DFT results

- Sb₂Ge₃O₉ in P6₃/m, hexagonal, sheet, 1 ML: LDA calculated bandgap energy 4.2 eV
- LiBiO3 in R-3c: HSE06@PBE calculated bandgap energy 1.5 eV; vs experimental value: LiBiO3 (Pccn): optical gap 1.7 eV (diffuse reflectance)
- Al₂ScYO₆ in R3, rhombohedral: PBE0 calculated bandgap energy 7.1 eV
- CaO: MS2 calculated bandgap energy 4.1 eV; vs experimental value: band gap 6.9 eV (direct, optical)
- (001) Pd surface, 5.9 Å slab: r²SCAN calculated bandgap energy 0.0 eV; vs experimental value: bulk Pd (Fm-3m): band gap 0 eV (a metal, no gap)
- (0001) AlCoO₃ surface in R3̄, rhombohedral, 17.1 Å slab: GGA-PBEsol calculated bandgap energy 0.7 eV
- (0001) Cd₂SrP₂ surface in P3̄m1, trigonal, 14.6 Å slab: HSE06@PBE calculated bandgap energy 1.4 eV; vs experimental value: Cd2SrP2 (P-3m1): band gap 1.29 eV (a direct gap, at 298 K, by photoluminescence, on a powder)
- diamond cubic Si in Fd-3m, (111) surface, 9.4 Å film, hydrogen-capped: HSE06@PBE calculated bandgap energy 1.7 eV; vs experimental value: bulk Si (adamantine, Fd-3m): band gap 1.12 eV (300 K)